Computed values

rigid-ion Morse (force field) run on trigonal Li2SrSiO4 [No. 152], [11-20]–[1-100] shear strain: +2.25% finished: total energy per atom referenced to zero strain = 0.812 meV per atom, shear stress component = 0.992 GPa
MACE-MPA-0 (machine-learned potential) run on cubic MnFe3 [No. 221] (remark: without LO-TO splitting) finished: maximum zone-center phonon frequency (no LO-TO splitting) = 162 cm-1
DFT (PBEsol) run on rhombohedral Mg6As3Bi [No. 166], biaxially strained by -1.5% in the (0001) plane finished: computed energy band gap = 0.00 eV
DFT (PBEsol) run on monoclinic La2Cl3Br3 [No. 6], [010]–[001] shear strain: +1.8% (remark: doubtful) finished: effective mass of electrons = 3.92 m_0
DFT (PBE) run on In4GaPAs4 [I4mm], -3% uniaxial strain along [100] finished: unit-cell edge length c = 28.29 Å, D_calc = 6.404 g/cm^3, ⟨d_NN⟩ = 2.737 Å, shortest P–neighbor distance in the first coordination shell = 2.529 Å, longest P–neighbour distance in the first coordination sphere = 2.868 Å, avg. transverse strain ε_T = 1.114 %
HSE06@PBE run on monoclinic MoSeS [No. 12] finished: computed energy band gap = 1.35 eV; vs experiment: MoSeS (P3m1): optical gap = 1.68 eV (film, 1 layer, photoluminescence)
PBE+D3(BJ) run on trigonal InAl3N3As [No. 156] finished: density of states within about 0.2 eV of the Fermi energy = 0.112 states/eV per atom
DFT (PBE) run on tetragonal CaMn9Si2 [No. 141] finished: volume per atom = 12.7 Å³/atom
DFT (PBE) run on Na2LiF3 [P-3m1], +2% biaxial strain in the (0001) plane finished: computed minimum direct energy gap = 6.394 eV
SCAN run on monoclinic Pt2Pd2GeSi3 [No. 6], biaxially strained by -1.5% in the (001) plane finished: computed energy band gap = 0.00 eV
PET-MAD-S 1.6 (machine-learned potential) run on trigonal Cs2NaI3 [No. 164] (remark: without LO-TO splitting) finished: maximum zone-center phonon frequency (no LO-TO splitting) = 122 cm-1
PBE+U run on hexagonal Gd5Pd3Ni6As7 [No. 174] finished: volume per atom = 17.5 Å³/atom
DFT (PBEsol) run on trigonal W2MoCrN4 [No. 164] (remark: doubtful; without LO-TO splitting) finished: maximum zone-center phonon frequency (no LO-TO splitting) = 640 cm-1
SevenNet-l3i5 (machine-learned potential) run on tetragonal BaHfZn2 [No. 123], uniaxially strained by +2% along [110] (remark: doubtful: it relaxed to a cell whose proportions differ from the given one's by over 8%) finished: total energy per atom referenced to zero strain = 2.487 meV per atom, uniaxial normal stress (compression negative) = 1.603 GPa
DFT (PBEsol) run on TaNbO5 [P21/m], +0.75% shear strain between [001] and [010] finished: total energy per atom referenced to zero strain = 0.050 meV per atom, shear stress component = 0.155 GPa
DFT (PBE) run on orthorhombic HfFe6Ga6 [No. 71] finished: length of lattice vector a = 4.979 Å, cell length b = 8.396 Å, unit-cell edge length c = 8.564 Å
PBE+D3(BJ) run on monoclinic InSe (remark: without LO-TO splitting) finished: maximum zone-center phonon frequency (no LO-TO splitting) = 212 cm-1; vs experiment: InSe (γ (3R), R3m): highest zone-centre phonon = 225 cm⁻¹ (single crystal, A1 nonpolar mode, Raman scattering)
r2SCAN meta-GGA run on orthorhombic LaTaSe4 [No. 36] finished: length of lattice vector a = 5.032 Å, cell length b = 17.80 Å, unit-cell edge length c = 7.149 Å, D_calc = 6.595 g/cm^3, ⟨d_NN⟩ = 2.589 Å, shortest Ta–neighbor distance in the first coordination shell = 2.400 Å
DFT (PBEsol) run on cubic PdFe3 [No. 225] finished: K_0 = 196 GPa
PET-OMAD-S (machine-learned potential) run on cubic CdZnGa4O8 [No. 216], uniaxially strained by +3% along [001] finished: volume per atom = 11.0 Å³/atom
HSE06@PBE run on orthorhombic NaBiZr2O6 [No. 25] finished: computed energy band gap = 4.64 eV
DFT (PBE) run on Nb3WO8 [C2/m], -0.75% uniaxial strain along [010] finished: volume per atom = 11.8 Å³/atom
SevenNet-0 (machine-learned potential) run on trigonal HfNb2CN2 [No. 156] finished: lowest zone-center optical phonon frequency (negative if imaginary) = 90.76 cm-1
GFN1-xTB (tight binding) run on B2NAs [P-3m1] finished: density of states within about 0.2 eV of the Fermi energy = 0.243 states/eV per atom, average Fermi velocity = 8.494 10⁵ m/s